Mg4ZnSe5 (No. 160) (-1.5% uniaxial strain along [1-100]) was studied in AM05, where its theoretical band gap equals 2.07 eV.

Cu3P2 (P-4m2) was studied in hybrid DFT (HSE06), where its theoretical band gap equals 0.00 eV.

Ge2O (No. 164) was studied in HISS, where its theoretical band gap equals 0.00 eV.

KBiW2O8 (potassium bismuth tungstate) (No. 82) was studied in TASK, where its theoretical band gap equals 4.20 eV.

W4AlGa (No. 65) was studied in SG4, where its theoretical band gap equals 0.00 eV.

Within hybrid DFT (HSE06), VNi3Se4 (No. 215) is found to have a theoretical band gap of 0.00 eV.

Within DSH, Bi2S2Se (No. 166) is found to have a theoretical band gap of 1.56 eV.

PN2F5 (P1) was studied in HSE06+D3(BJ), where its theoretical band gap equals 10.36 eV.

CsRbO2Cl (No. 8) was studied in hybrid DFT (HSE06), where its theoretical band gap equals 0.00 eV.

Within TASK, stannite Cu2CdSiTe4 (+1.5% biaxial strain in the (001) plane, other dimensions held) is found to have a theoretical band gap of 1.05 eV.

Mg2Cd2SSe3 (No. 156) (+2% biaxial strain in the (11-20) plane, other dimensions held) was studied in DD-r2SCANH, where its theoretical band gap equals 2.75 eV.

kesterite copper zinc germanium sulfide (No. 82) (+1% biaxial strain in the (100) plane) was studied in DD-PBE0+SOC, where its theoretical band gap equals 1.64 eV. In the lab, unstrained Cu2ZnGeS4 (I-4) shows a band gap of 2.25 eV (single crystal, spectroscopic ellipsometry at room temperature).